Simulation summary

GaBP2O8 (P-4) (2 + 2 superlattice) was studied in PBEsol, where its density equals 3.012 g/cm³, its mean distance to the nearest neighbour equals 1.535 Å, its lattice constant a equals 4.525 Å, its lattice constant c equals 14.57 Å, its mean distance from Ga to its 4 nearest neighbours equals 1.819 Å and its mean distance from B to its 4 nearest neighbours equals 1.476 Å.
Within r2SCAN, CoCuNi (P3m1) is found to have a magnetic moment of 0.83 μB per atom.
TaWMo (Fmm2) was studied in PBE, where its calculated band gap equals 0.00 eV.
Ti (Fm-3m) was studied in PBE, where its density of states within about 0.4 eV of the Fermi level equals 1.614 states/eV per atom, its Drude plasma energy (mean over directions) equals 6.040 eV and its resistivity times mean free path, ρλ (mean over directions) equals 5.273 10⁻¹⁶ Ω m². Measurements on Ti (P63/mmc) find a plasma energy of 2.52 eV (Drude fit by eye to infrared optical constants).
A 2D form of NbSSe (2L, θ = 180°, Se atop S) was studied in PBE+D3(BJ), where its lattice constant a equals 3.365 Å, its mean distance to the nearest neighbour equals 2.508 Å, its height between the outermost atoms equals 9.817 Å and its spacing of the two layers' centres equals 6.571 Å.
N2NbV (P-6m2) was studied in SCAN (remark: doubtful: it includes the strain energy of another functional's geometry), where its formation energy equals -1.21 eV per atom.
Within PBE+D3(BJ), NbS2Se2Ta (P3m1) (superlattice with 4/4 periodicity) is found to have a density of 7.045 g/cm³, a mean distance to the nearest neighbour of 2.529 Å, a lattice constant a of 3.357 Å, a lattice constant c of 47.92 Å, a mean distance from Nb to its 6 nearest neighbours of 2.529 Å and a mean distance from Ta to its 6 nearest neighbours of 2.531 Å.
Within r2SCAN, AgPtCuAl (P4/mmm) (2 + 2 superlattice) (remark: doubtful: the k-mesh, or the interpolation on it, may be too coarse) is found to have a density of states within about 0.4 eV of the Fermi level of 0.256 states/eV per atom.
B2InO6Sc (R32) (superlattice with 2/2 periodicity) was studied in LDA (remark: doubtful), where its hole mass (harmonic mean over directions) equals 1.636 m_e.
As2Pt (C2/c) was studied in MACE-MPA-0 (machine-learned potential), where its elastic Debye temperature equals 286.7 K. As measured, As2Pt (Pa-3) has a Debye temperature of 325 K (approximate).
Within PBE+D3(BJ), AlS4V (P2/m) is found to have a formation energy of -0.87 eV per atom.
Within HSE06, CrF2MnN2 (Cmmm) (superlattice with 1/1 periodicity) is found to have a magnetic moment of 0.83 μB per atom.